Computed values

crystal, space group, system, method, remark, result, experimental value
AlTa3C2, P6_3/mmc, +1.5% uniaxial deformation along [0001], HSE06 hybrid DFT, -, volume per atom 13.2 Å³/atom, "unstrained AlTa3C2 (P63/mmc): volume = 13.18 Å³/atom (293 K, diffraction)"
ZrAl2O5, Cmcm, +1% biaxial (001) strain at constant perpendicular cell length, HSE06 hybrid DFT, -, theoretical lowest direct band-gap energy E_dir 6.597 eV, -
HfTaTi2N4, I4/mmm, -, PET-OMAD-S (machine-learned potential), -, min. optical phonon freq. at Γ (imag. as negative) 62.80 cm⁻¹, -
Cu2LuLaO2S2, P4mm, -, rSCAN, doubtful: it includes the strain energy of another functional's geometry, E_form -2.21 eV/atom, -
RhLiTe2, P-3m1, -, PET-MAD-S 1.6 (machine-learned potential), -, E_form -0.72 eV/atom, -
Cu2Si, Fm-3m, -, WC, -, density of states N(E) averaged over approximately EF ± 0.2 eV 0.369 states/eV per atom; Fermi-surface average of vF 10.61 10⁵ m/s; elastic constant C12 111.8 GPa, -
ZnN, F-43m, -, PET-OMat-S (machine-learned potential), without LO-TO splitting, maximum zone-center phonon frequency (no LO-TO splitting) 426 cm⁻¹, -
LaC8, P6/mmm, -, r2SCAN+rVV10, -, density of states N(E) averaged over approximately EF ± 0.2 eV 0.176 states/eV per atom, -
Ba2Ag5LaSe5S, Cm, "+1% biaxial strain in the (010) plane, other dimensions held", DFT (PBEsol), doubtful, total (electronic + ionic) dielectric constant 16.2, -
Sn2OFBr, Cmme, -, DFT (PBEsol), -, theoretical lowest direct band-gap energy E_dir 1.658 eV, -
Ag5CdSr, I-4m2, -, PET-OMat-S (machine-learned potential), -, shear modulus (VRH average) 17.86 GPa; aggregate Young's modulus Y (VRH) 48.68 GPa; elastic constant C11 81.72 GPa; elastic constant C12 54.82 GPa; elastic constant C13 37.60 GPa; elastic constant C33 109.5 GPa, -
ZnBa2AsSb, P2_1/m, -, DFT (PBEsol), -, shear modulus (VRH average) 14.98 GPa; aggregate Young's modulus Y (VRH) 38.48 GPa; Poisson's ratio (Voigt–Reuss–Hill average) 0.284; polycrystalline longitudinal elastic wave velocity vl 3.063 km s⁻¹; shear sound speed (polycrystalline) 1.682 km s⁻¹; ΘD (elastic) 172.9 K, -
rock-salt strontia, Fm-3m, -2.4% uniaxial deformation along [111], r2SCAN meta-GGA, -, theoretical VBM–CBM gap 3.75 eV, unstrained SrO (Fm-3m): band gap = 5.7 eV
Al5NiSc3, P-62m, -, SevenNet-0 (machine-learned potential), -, min. optical phonon freq. at Γ (imag. as negative) 126.7 cm⁻¹, -
AlGa2Sb3, F222, -, HISS, -, theoretical VBM–CBM gap 0.00 eV, -
LuAg2, I4/mmm, -, rVV10, -, volume per atom 20.9 Å³/atom, -